Calculated properties

GeSeS (I212121) by DFT (r2SCAN) → bulk elastic modulus 22 GPa
triclinic LaMnO(AsO₄) (P-1) by DFT (r2SCAN) → bulk elastic modulus 63 GPa
triclinic Ca₃Fe₃N₅ (P-1) by DFT (r2SCAN) → bulk elastic modulus 110 GPa
monoclinic AuAs₂ (C2/c) by DFT (r2SCAN) → bulk elastic modulus 70 GPa
monoclinic ZnC₄H₂O₄·2H₂O (P2₁/c) by r2SCAN+rVV10 → bulk elastic modulus 42 GPa
orthorhombic Ba₃VO₆ (Cmc2₁) by r2SCAN+U → bulk elastic modulus 51 GPa
trigonal Hf₃Mn₈Al (P3m1) by DFT (r2SCAN) → bulk elastic modulus 85 GPa
tetragonal SrMg₈Ga₄ (I4/mmm) by DFT (r2SCAN) → bulk elastic modulus 46 GPa
monoclinic MoSb₂Se (P2₁/c) by r2SCAN+rVV10 → bulk elastic modulus 53 GPa
calcite-type AlBO₃ by DFT (r2SCAN) → bulk elastic modulus 227 GPa; vs experiment: bulk modulus 207.2 GPa (synchrotron powder XRD in a diamond anvil cell at room temperature)
tetragonal Nb₃S₂ (I4/mmm) by r2SCAN+rVV10 → bulk elastic modulus 83 GPa
tetragonal BeGeSb₂ (I-42d) by DFT (r2SCAN) → bulk elastic modulus 58 GPa
Cs3Bi2Br9 (P-3m1) by r2SCAN+rVV10 → bulk elastic modulus 16 GPa; vs experiment: bulk modulus 12.3 GPa (powder)
cubic In₄As₃Se (Pm-3m) by r2SCAN+rVV10 → bulk elastic modulus 74 GPa
monoclinic HfW₂O₈ (C2/c) by DFT (r2SCAN) → bulk elastic modulus 105 GPa; vs experiment: HfW2O8 (α, P213): bulk modulus 69 GPa (298 K)
cubic PbLa₃I₃ (I4₁32) by r2SCAN+rVV10 → bulk elastic modulus 31 GPa
monoclinic Ca₆Pt₂N (P2₁/c) by DFT (r2SCAN) → bulk elastic modulus 42 GPa
orthorhombic Zr₂Ir (Pnma) by DFT (r2SCAN) → bulk elastic modulus 141 GPa
monoclinic PrPdAu (C2/m) by DFT (r2SCAN) → bulk elastic modulus 96 GPa
Ta11NbN12 (R32) by DFT (r2SCAN) → bulk elastic modulus 359 GPa
triclinic Li₅Fe₃Ti₂O₁₀ (P-1) by r2SCAN+U → bulk elastic modulus 120 GPa
GdV2O4 (Fddd) by r2SCAN+U+rVV10 → bulk elastic modulus 180 GPa
hexagonal HfTa₅N₆ (P-62m) by DFT (r2SCAN) → bulk elastic modulus 314 GPa
cubic Th₄GeAs₃ (Pm-3m) by DFT (r2SCAN) → bulk elastic modulus 102 GPa